DFT results

r²SCAN+rVV10 with HSE06 band edges run on P2N6H10S [P21/c], vacancy on the S sublattice finished: number of unpaired electrons (q = +2) = 0.00, number of unpaired electrons (q = +1) = 1, number of unpaired electrons (q = 0) = 0.00, number of unpaired electrons (q = -1) = 1
r²SCAN run on ScSn3 [Cmcm], (001) surface, ending in ScSn3 over ScSn3 finished: vacuum work function = 4.2 eV
r²SCAN run on Ba3MoN4 [Pbca], neutral vacancy on the Mo sublattice, Mo-rich finished: energy of formation = 6.3 eV
DD-RSH-CAM run on Ba6SnNb4O18 [R-3m], Nb antisite on the Sn site finished: transition level ε(0/+1) measured from the VBM = 4.49 eV, transition level ε(0/+1) measured down from the CBM = 1.37 eV, transition level ε(−1/0) measured from the VBM = 4.72 eV, transition level ε(−1/0) measured down from the CBM = 1.14 eV
HSE run on c-silicon, interstitial F atom paired with an interstitial F atom (remark: shallow levels aren't counted) finished: highest stable charge state q_max = 2 e, lowest stable charge state = 0 e
r²SCAN run on Sc3RhC4 [Immm] finished: atomic volume = 12 Å^3/atom; vs measured: Sc3RhC4 (C2/m): volume = 11.55 Å³/atom (diffraction)
r²SCAN with HSE06 band edges run on lithium calcium germanate [I-42m], Li antisite on the Ge site, in the growth that favours it most finished: energy of defect formation with the Fermi level at the gap centre = 2.69 eV
r²SCAN run on Fe3N2 [Pbcm], (012) surface, ending in N (out of FeN) over Fe (out of FeN), Fe2N (out of Fe2N2) and FeN finished: vacuum work function = 4.7 eV
r²SCAN+rVV10 with HSE06 band edges run on HgZnTe2 [P-4m2], Zn vacancy, in the growth that favours it most (remark: further charges may be stable) finished: energy of defect formation with the Fermi level at the gap centre = 0.56 eV
r²SCAN run on V7Al45 [C2/m], (100) surface, terminated by a half-occupied layer of V over Al finished: outward relaxation of surface V atoms relative to the slab center = -0.07 Å
r²SCAN with HSE06 band edges run on TiGe2O6 [C2/c], Ge antisite on the Ti site (remark: further charges may be stable) finished: no-phonon line energy for electron trapping by the defect in charge state +1 = 4.13 eV, relaxation energy for electron capture in charge state +1 = 1.38 eV, average vibrational quantum for electron capture by a centre of charge +1 = 53 meV, lower-bound estimate of the Huang–Rhys parameter S for electron trapping in charge state +1 = 26.1, classical ΔEb for nonradiative electron capture at charge +1 = 1.38 eV, photoluminescence peak energy for radiative recombination of a conduction-band electron with the defect in charge state +1 = 2.75 eV
r²SCAN run on calcium azide [Fddd], (010) surface, terminated by 2 N over CaN2 finished: surface energy σ = 0.4 J/m^2
r²SCAN run on Mo2GaC MAX phase, neutral vacancy on the C sublattice, C-rich finished: E_f (unrelaxed) = 0.41 eV, change in total magnetic moment = 0.0 μ_B
r²SCAN run on Ti3InN [Cmmm], (010) surface, terminated by 2 In over 2 Ti and, on the other side, terminated by 2 Ti over Ti finished: average surface formation energy = 1.77 J/m^2, tensile surface stress averaged over both faces and all in-plane directions = 2.5 N/m
HSE run on SrSnO3 [Imma], Al on Sn's site (remark: The perfect crystal gains by a distortion that a defect or a carrier set off in another calculation, so it is probably unstable at 0 K, and these numbers are for the undistorted form) finished: transition level ε(−1/+1) measured from the VBM = 1.00 eV, transition level ε(−1/+1) measured down from the CBM = 2.47 eV
r²SCAN run on SrMnNiP2 [I-4m2], (103) surface, terminated by Mn over P finished: vacuum work function = 3.2 eV